First-principles data

Cu₂HgSiS₄ (I-42m), P = 6 GPa | GGA-PBEsol | orientationally averaged effective hole mass (harmonic average): 0.378 m0
BeCu₂GeS₄ (I-4) | r²SCAN | cell volume per atom: 17 Å³ per atom
Hg₃BeS₂Se₂ (Cmm2) | HSE | computed minimum vertical band gap: 1.174 eV | median optical transition energy E_med: 4.863 eV
Ba₄Sr₃MgSi₄ (Pm) | HSE | cell volume per atom: 34 Å³ per atom
InGaSTe (Ima2) | r²SCAN | formation enthalpy: -0.3 eV atom⁻¹
Au₇Cu (Fmmm) | GGA-PBEsol | calculated density: 18.25 g/cm3 | average nearest-neighbor distance: 2.786 angstrom | lattice parameter a: 5.722 angstrom | b lattice parameter: 8.070 angstrom | c-axis length: 11.37 angstrom | mean distance between the gold site and the 12 closest atoms: 2.856 angstrom
Mn2GeSe4 (I-42m) | MACE-MPA-0 (machine-learned potential) | formation enthalpy: -0.4 eV atom⁻¹
orthorhombic germanium(II) sulfide | PBE0-1/3 | computed minimum vertical band gap: 3.003 eV | median optical transition energy E_med: 6.323 eV; vs measured: smallest direct gap 1.7 eV (single crystal, 20 K, photoreflectance)
Co3PtPdNi7 (Pmmm) | SevenNet-l3i5 (machine-learned potential) | cell volume per atom: 12 Å³ per atom
B3 beryllium monosulfide, (001)-plane biaxial strain: +2%, cell clamped out of plane | PBEsol+D3(BJ) | orientationally averaged effective hole mass (harmonic average): 0.490 m0 | energy relative to the unstrained structure: 7.127 meV/atom | half-trace of the in-plane stress tensor (compression negative): 4.335 GPa
Zr₅In₂Pb (I4/mmm) | GGA-PBEsol | density of states N(E) averaged over approximately EF ± 0.2 eV: 0.885 states/eV per atom
Fr2CuCl5 (P4/mmm), +0.75% biaxial strain in the (001) plane | r²SCAN | density of states N(E) averaged over approximately EF ± 0.2 eV: 0.378 states/eV per atom | near-EF spin polarization: 62.58 % | energy relative to the unstrained structure: 0.003 meV/atom | half-trace of the in-plane stress tensor (compression negative): 0.127 GPa
AgAu₅Sn₄Sb₄ (P-1), P = 4 GPa | SOGGA | density of states N(E) averaged over approximately EF ± 0.4 eV: 0.368 states/eV per atom
Hf₅TaVC₃ (P3m1), P = 3 GPa | GGA-PBEsol | magnetic moment per atom: 0.1 Bohr magnetons per atom
Pb₇SnSe₈ (Fm-3m) | evGW@r2SCAN (remark: doubtful: the gap is so narrow that the bands may be crossed or inverted) | computed minimum vertical band gap: 0.074 eV
TaNbCo3Ni3 (Amm2) | PET-OMat-S (machine-learned potential) | lowest optical phonon frequency at Γ (imaginary shown as negative): 107.1 cm-1
FeCo₄Ni₈ (C2/m), P = 8 GPa | GGA-PBEsol | computed electronic band gap: 0.0 eV
ScInAl2O6 (Cm) | GGA-PBEsol | bulk modulus B: 174 GPa
In₂PbC (P6₃/mmc) | DFT-LDA | lowest optical phonon frequency at Γ (imaginary shown as negative): 27.53 cm-1
ordered In₀.₆Al₀.₄P (C2/m), (001)-plane biaxial strain: +2.4%, cell clamped out of plane | DFT-LDA | density of states N(E) averaged over approximately EF ± 0.2 eV: 0.496 states/eV per atom
face-centered cubic gold, +2.4% strain applied along the [110] axis | WC | density of states N(E) averaged over approximately EF ± 0.2 eV: 0.290 states/eV per atom | average Fermi velocity: 13.27 10⁵ m/s
IrCuAl2 (Cmme), at 3 GPa | HSE | density of states N(E) averaged over approximately EF ± 0.2 eV: 0.048 states/eV per atom
Sc₅HfAu₄ (P4/mmm) | r²SCAN | formation enthalpy: -0.7 eV atom⁻¹
Mo₂TaS₆ (C2/m) | r2SCAN+rVV10 | formation enthalpy: -1.0 eV atom⁻¹
Sc₄CoRu₃C₈ (I-42m), P = 1.5 GPa | GGA-PBEsol | cell volume per atom: 11 Å³ per atom
Au₂CuIn (I4/mmm) | HSE (remark: doubtful: it includes the strain energy of another functional's geometry) | ΔE relative to Pmmn: 4.99 meV/atom
Sc₃Li₄ (I4/mmm) | r²SCAN | bulk modulus B: 29 GPa
ZrTiMoCo (P4mm) | DFT-LDA (remark: doubtful: it includes the strain energy of another functional's geometry) | formation enthalpy: -0.2 eV atom⁻¹
BaSr₃O₃ (Imm2) | BEEF-vdW | orientationally averaged effective hole mass (harmonic average): 0.565 m0
Ti2CdI4 (C2/m), +0.8% biaxial strain in the (001) plane | r²SCAN | cell volume per atom: 36 Å³ per atom
SnWO₅ (C2), +3% strain applied along the [010] axis | MS2 | CBM effective mass: 1.37 m0
Zr3NbAl2C2 (P3m1), +1% biaxial strain in the (0001) plane | r²SCAN | lattice parameter a: 3.290 angstrom | c-axis length: 14.32 angstrom | calculated density: 5.499 g/cm3 | average nearest-neighbor distance: 2.446 angstrom | shortest C nearest-neighbour distance: 2.229 angstrom | longest C–X distance (X = first-shell neighbor): 2.301 angstrom